Simulation summary

- SrPtSn<sub>2</sub>Si (space group I4mm): r²SCAN single-crystal elastic constant C33 126.7 GPa, single-crystal elastic constant C44 40.87 GPa, isotropic Poisson ratio (VRH) 0.300, longitudinal sound velocity v<sub>l</sub> (polycrystalline) 4.032 km s⁻¹, transverse sound velocity v<sub>t</sub> of the polycrystalline aggregate 2.154 km s⁻¹, elastic Debye temperature θ<sub>D</sub> 250.4 K
- Ga<sub>2</sub>Al<sub>2</sub>S<sub>2</sub>TeSe<sub>3</sub> (space group P1): r²SCAN ⟨ε<sub>∞</sub>⟩ 5.972, directionally averaged long-wavelength refractive index 2.444
- La<sub>3</sub>CaMg<sub>2</sub> (space group P4/mmm): HISS+SOC calculated bandgap energy 0.00 eV
- BaAgSn (space group Imm2): GGA-PBEsol (remark: doubtful) λ<sub>ep</sub> 0.241, electronic mean free path at room temperature 13.49 nm
- monoclinic NiWO<sub>4</sub>, +0.75% (010) biaxial strain: SCAN+rVV10 (remark: not the ground state) max. atomic spin moment m<sub>s</sub> 1.693 μ_B; vs measured: unstrained NiWO4 (P2/c): ordered moment = 2.25 μB (single crystal, for Ni, single-crystal neutron diffraction)
- CdHgS<sub>2</sub> (space group C2): r2SCAN+D3(BJ)-ATM (remark: doubtful) ⟨ε<sub>∞</sub>⟩ 7.733, directionally averaged long-wavelength refractive index 2.781
- FeZr<sub>2</sub> (space group I4/mcm): GGA-PBEsol E<sub>f</sub> -0.18 eV/atom
- SnBrI<sub>3</sub> (space group P2<sub>1</sub>), under 3 GPa: HSE06+D3(BJ) (remark: doubtful; without LO-TO splitting) highest optical phonon frequency at Γ 274 1/cm
- InGaSTe2 (space group Cc), -1% biaxial strain in the (001) plane: r²SCAN (remark: without LO-TO splitting) highest optical phonon frequency at Γ 371 1/cm
- RbFeS<sub>2</sub> (space group C2/c): GGA-PBEsol atomic volume 24.8 Å³/atom
- MgVFe<sub>4</sub> (space group F-43m), fixed MgTiFe<sub>4</sub> cell: r²SCAN (remark: doubtful) DOS near E<sub>F</sub> (about ±0.2 eV) 0.348 states/eV per atom, near-E<sub>F</sub> spin polarization -3.58 %, max. atomic spin moment m<sub>s</sub> 2.676 μ_B
- Ge<sub>3</sub>C (space group P3m1): r²SCAN (remark: doubtful) orientationally averaged unscreened plasma frequency 2.472 eV, ab-plane unscreened plasma frequency 2.780 eV, unscreened plasma frequency along c 1.695 eV, ρλ along the c-axis 73.52 10⁻¹⁶ Ω m²
- Cr4Ni (space group Fmmm): HSE DOS near E<sub>F</sub> (about ±0.4 eV) 0.587 states/eV per atom
- TiAl3-type VPd<sub>3</sub>: GAM DOS near E<sub>F</sub> (about ±0.2 eV) 1.127 states/eV per atom, ⟨v<sub>F</sub>⟩ 2.512 10⁵ m/s, near-E<sub>F</sub> spin polarization 44.12 %, max. atomic spin moment m<sub>s</sub> 1.896 μ_B
- CoNiGeSi (space group Pmc21): GGA-PBEsol elastic Debye temperature θ<sub>D</sub> 468.0 K
- AgHTe (space group P2<sub>1</sub>/m): vdW-DF3-opt2 calculated bandgap energy 0.00 eV
- BaCaBeSb<sub>2</sub> (space group Cmc2<sub>1</sub>), under 1.5 GPa: GGA-PBEsol lowest zone-center optical phonon frequency (negative if imaginary) 54.29 1/cm
- WPt<sub>2</sub>Cu (space group P4/mmm), +1.5% (100) biaxial strain: PET-OMAD-S (machine-learned potential) strain energy E<sub>s</sub> 7.517 meV per atom, mean in-plane stress (negative in compression) 5.546 GPa
- MnCo<sub>5</sub>Pt<sub>2</sub> (space group I4/mmm): PBEsol+SOC net magnetization 1.54 μ_B/atom
- Ta<sub>2</sub>Nb<sub>3</sub>TiC<sub>6</sub> (space group P3m1): r²SCAN atomic volume 11.0 Å³/atom
- NbAgCo<sub>3</sub>Ni (space group R3m), biaxially strained by +1.5% in the (0001) plane, cell otherwise fixed: MS0 net magnetization 0.54 μ_B/atom
- Al<sub>3</sub>InTe<sub>4</sub> (space group Pm-3m): RPA@r2SCAN ΔH<sub>mix</sub> relative to InTe (Fm-3m) and AlTe (Fm-3m) 33.21 meV per atom
- Sc<sub>3</sub>PtZn<sub>2</sub> (space group P-3m1): SOGGA11 E<sub>f</sub> -0.70 eV/atom
- Zn2HgO3 (space group R-3m): SevenNet-0 (machine-learned potential) single-crystal elastic constant C44 7.87 GPa, isotropic Poisson ratio (VRH) 0.440
- Ti6N (space group P-31m), +1.5% biaxial strain in the (0001) plane: GGA-PBEsol (remark: without LO-TO splitting) highest optical phonon frequency at Γ 569 1/cm
- MgZn<sub>2</sub>Te<sub>3</sub> (space group P3m1): HSE calculated bandgap energy 2.24 eV
- cesium iridium sulfide (CsIrS2) (space group R-3m): MACE-MPA-0 (machine-learned potential) (remark: without LO-TO splitting) highest optical phonon frequency at Γ 327 1/cm
- K<sub>2</sub>HgSe<sub>2</sub> (space group I4/mmm): DFT-LDA (remark: doubtful: it includes the strain energy of another functional's geometry) E<sub>f</sub> -0.82 eV/atom
- ZrGaAl<sub>2</sub> (space group I4/mmm): r²SCAN electrical resistivity at 300 K 11.8 uOhm cm
- Ti<sub>2</sub>AlN (space group R3m): rSCAN atomic volume 13.1 Å³/atom
- MAX-phase Mn<sub>2</sub>GaC: rSCAN calculated bandgap energy 0.00 eV
- Na<sub>2</sub>CdZnF<sub>6</sub> (space group Fm-3m): GGA-PBEsol lowest zone-center optical phonon frequency (negative if imaginary) -134.7 1/cm, ⟨ε<sub>∞</sub>⟩ 2.286, directionally averaged long-wavelength refractive index 1.512, Δn (n<sub>e</sub> − n<sub>o</sub>) 0.000